Within DFT-LDA, Pb3S2Se in P3m1, #156 is found to have a formation energy per atom of -0.34 eV atom⁻¹.
HfSi4C5 in R3m, #160 was studied in DFT (PBE), where its formation energy per atom equals -0.15 eV atom⁻¹.
ZrTaC2 in Fd-3m was studied in MACE-MPA-0 (machine-learned potential), where its formation energy per atom equals -0.83 eV atom⁻¹.
SrB2MnO6 in R-3, #148 was studied in PBE+U, where its formation energy per atom equals -2.72 eV atom⁻¹.
MnNbAs2 in P-3m1, #164 was studied in PET-OMat-S (machine-learned potential), where its formation energy per atom equals -0.40 eV atom⁻¹.
Pb3C2Ge in P3m1, #156 was studied in DFT (PBEsol) (remark: doubtful: it includes the strain energy of another functional's geometry), where its formation energy per atom equals 1.15 eV atom⁻¹.
γ-Si3N4 in Fd-3m was studied in DFT-LDA (remark: doubtful: it includes the strain energy of another functional's geometry), where its formation energy per atom equals -1.43 eV atom⁻¹. Measurements on it find a formation enthalpy of -776 kJ/mol, or -1.149 eV/atom (powder, oxide melt drop solution calorimetry).
Ni2OSBr2 in Pmm2, #25 was studied in rev-vdW-DF2, where its formation energy per atom equals -0.54 eV atom⁻¹.
Within PET-OMat-S (machine-learned potential), ordered WSe0.5Te1.5 in P-6m2, #187 (P3m1 order with 0% unlike pairs) (remark: doubtful: it includes the strain energy of another functional's geometry) is found to have a formation energy per atom of -0.16 eV atom⁻¹.
Na2Te in Pnma, #62 was studied in DFT-LDA (remark: doubtful: it includes the strain energy of another functional's geometry), where its formation energy per atom equals -0.89 eV atom⁻¹. When Na2Te (cubic, Fm-3m) is measured, the formation enthalpy is -334.7 kJ/mol (298 K).
Within PET-OMat-S (machine-learned potential), GeSi3C3Sn in Cm, #8 is found to have a formation energy per atom of 0.45 eV atom⁻¹.
Ni3Cu5 in P2/m, #10 was studied in revPBE, where its formation energy per atom equals 0.05 eV atom⁻¹.
Within DFT (PBE), Co6NiAg6Si2 in Fd-3m, #227 is found to have a formation energy per atom of 0.36 eV atom⁻¹.
Within PET-OMAD-S (machine-learned potential), ordered In0.5Ga0.5P0.5Sb0.5 in Pm, #6 is found to have a formation energy per atom of -0.14 eV atom⁻¹.
Al2Co in P-3m1, #164 was studied in SevenNet-l3i5 (machine-learned potential), where its formation energy per atom equals -0.31 eV atom⁻¹.
Sc2AlRuO6 in R3 was studied in SevenNet-0 (machine-learned potential), where its formation energy per atom equals -2.68 eV atom⁻¹.
MnFePd6 in Fm-3m was studied in DFT-LDA (remark: doubtful: it includes the strain energy of another functional's geometry), where its formation energy per atom equals -0.06 eV atom⁻¹.
Al2B2N3P in P-6m2, #187 was studied in r2SCAN+rVV10, where its formation energy per atom equals 0.94 eV atom⁻¹.
SnSi2C3 in P3m1, #156 was studied in rVV10, where its formation energy per atom equals 0.56 eV atom⁻¹.
Within DFT (PBEsol), ordered Zr0.5Hf0.5O2 in P-4m2, #115 is found to have a formation energy per atom of -3.54 eV atom⁻¹.
BaHfS3 in Pm-3m was studied in DFT (PBEsol), where its formation energy per atom equals -1.87 eV atom⁻¹.
Within DFT (PBEsol), MnCoF2Cl2 in Cmmm, #65 is found to have a formation energy per atom of -1.44 eV atom⁻¹.
LiBiCr4O8 in I-4m2, #119 was studied in DFT (PBEsol), where its formation energy per atom equals -1.86 eV atom⁻¹.
In2Ga5P2Sb5 in Cm was studied in PBE+D4, where its formation energy per atom equals -0.11 eV atom⁻¹.
Within DFT-LDA, AuNiPdGe in P3m1, #156 (remark: doubtful: it includes the strain energy of another functional's geometry) is found to have a formation energy per atom of 0.03 eV atom⁻¹.
InGaS2 in Pmn21 was studied in DFT-LDA, where its formation energy per atom equals -0.67 eV atom⁻¹.
ErMn4Sn2 in I4/mcm, #140 was studied in DFT (PBE), where its formation energy per atom equals 0.08 eV atom⁻¹.
Within DFT (PBE), MnFeNi6 in P4/mmm, #123 is found to have a formation energy per atom of -0.11 eV atom⁻¹.
ordered Cd0.5Mg0.5S0.75Te0.25 in Pmmm, #47 was studied in DFT-LDA, where its formation energy per atom equals -0.93 eV atom⁻¹.
LaLuAl2O6 in Pmma, #51 (Pmma order with 33% unlike pairs) was studied in MACE-MPA-0 (machine-learned potential), where its formation energy per atom equals -3.44 eV atom⁻¹.
AuAg8In2Sb in Amm2, #38 was studied in DFT (PBE), where its formation energy per atom equals -0.01 eV atom⁻¹.
cubic SrVO3 (spins ferromagnetic) was studied in DFT (PBE), where its formation energy per atom equals -2.77 eV atom⁻¹.